| Crystal | Symmetry | System | experiment | Theory | Remark | Volume [Å³/atom] |
|---|---|---|---|---|---|---|
| B<sub>2</sub>Mo<sub>3</sub>P<sub>2</sub>W<sub>3</sub> | Amm2 | (001) biaxial strain, ε = +1% | - | DFT (LDA) | - | 13 |
| Al<sub>2</sub>Ir | Fm-3m | - | - | MS2 | - | 17 |
| AsBi | R3m | - | - | DFT-PBE | - | 29 |
| InN<sub>4</sub>Sc<sub>2</sub>Y | I-4m2 | ε_[001] = -2%, uniaxial | - | DFT-PBEsol | - | 12 |
| Cl<sub>16</sub>Ga<sub>4</sub>Hg<sub>11</sub>P<sub>4</sub> | C2/m | ε_[001] = -2%, uniaxial | unstrained Cl16Ga4Hg11P4 (C2/m): volume = 29.07 Å³/atom (293 K, diffraction) | PET-OMAD-S (machine-learned potential) | - | 30 |
| AlAsInP | P3m1 | - | - | PET-OMAD-S (machine-learned potential) | - | 24 |
| TaNbCN | Pmn21 | - | - | PET-OMat-S (machine-learned potential) | - | 11 |
| Li<sub>2</sub>NbO<sub>6</sub>V | Fm-3m | - | - | SevenNet-0 (machine-learned potential) | - | 12 |
| Ca3MnO4 | C2/m | +0.5% biaxial strain in the (010) plane | - | PET-OMat-S+D3(BJ) (machine-learned potential) | - | 13 |
| C<sub>4</sub>Ta<sub>2</sub>TiV<sub>5</sub> | P3m1 | - | - | MACE-MPA-0 (machine-learned potential) | - | 12 |
| Hf<sub>3</sub>O<sub>4</sub>Si | Imm2 | - | - | PET-OMat-S (machine-learned potential) | - | 13 |
| silver subfluoride (Ag<sub>2</sub>F) | P-3m1 | - | volume = 14.56 Å³/atom (diffraction) | PET-OMat-S (machine-learned potential) | - | 15 |
| RuB2 | Pmmn | -1.6% uniaxial strain along [100] | unstrained RuB2 (Pmmn): volume = 8.97 Å³/atom (diffraction) | DFT-PBEsol | - | 9 |
| PbSe<sub>2</sub>Sn | R-3m | (10-10) biaxial strain, ε = -2.4% | - | DFT-PBEsol | - | 27 |
| GeSi3 | Pm | -1.5% biaxial strain in the (001) plane | - | DFT-PBE | - | 21 |
| KFeSe2 | C2/c | - | - | SevenNet-l3i5 (machine-learned potential) | - | 28 |
| AgLaNi | P-62m | - | - | PET-OMat-S (machine-learned potential) | - | 21 |
| C<sub>5</sub>NbSi<sub>4</sub> | P3m1 | - | - | MACE-MPA-0 (machine-learned potential) | - | 11 |
| CdZnGe | P-6m2 | at 8 GPa | - | DFT-PBE | - | 18 |
| TiSiN2O | Cc | - | - | DFT-PBEsol | - | 14 |
| CdZnSi | P-6m2 | at 8 GPa | - | DFT (LDA) | - | 16 |
| NbRu<sub>2</sub>Ti | Fm-3m | - | - | PET-MAD-S 1.6 (machine-learned potential) | - | 15 |
| BiO<sub>4</sub>Ta | Pmn2<sub>1</sub> | - | BiO4Ta (Pnna): volume = 13.72 Å³/atom (diffraction) | DFT-PBEsol | - | 14 |
| CdHgSSe | R3m | - | - | LAK | - | 29 |
| murdochite-type MnNi<sub>6</sub>O<sub>8</sub> | - | ε_[110] = -0.5%, uniaxial | unstrained MnNi6O8 (Fm-3m): volume = 9.60 Å³/atom (diffraction) | MACE-MPA-0 (machine-learned potential) | not the ground state | 10 |
| InLiO | P-42m | - | - | DFT-PBEsol | - | 16 |
| SnCSi | Cm | - | - | PET-MAD-S 1.6 (machine-learned potential) | - | 18 |
| AlGd<sub>2</sub>Ru<sub>2</sub> | Cmce | - | - | PBE+U | - | 21 |
| ordered In<sub>0.5</sub>Ga<sub>0.5</sub>P | P3m1 | P = 6 GPa | - | GFN1-xTB (tight binding) | - | 22 |
| Hf<sub>2</sub>InLiO<sub>6</sub> | Pmm2 | P = 12 GPa | - | DFT-PBEsol | - | 12 |
| CoNiRu | P2<sub>1</sub>/m | (100) biaxial strain, ε = +0.5% | - | DFT-PBEsol | - | 11 |
| MoN<sub>2</sub>Si | R-3m | - | - | PET-OMAD-S (machine-learned potential) | - | 9 |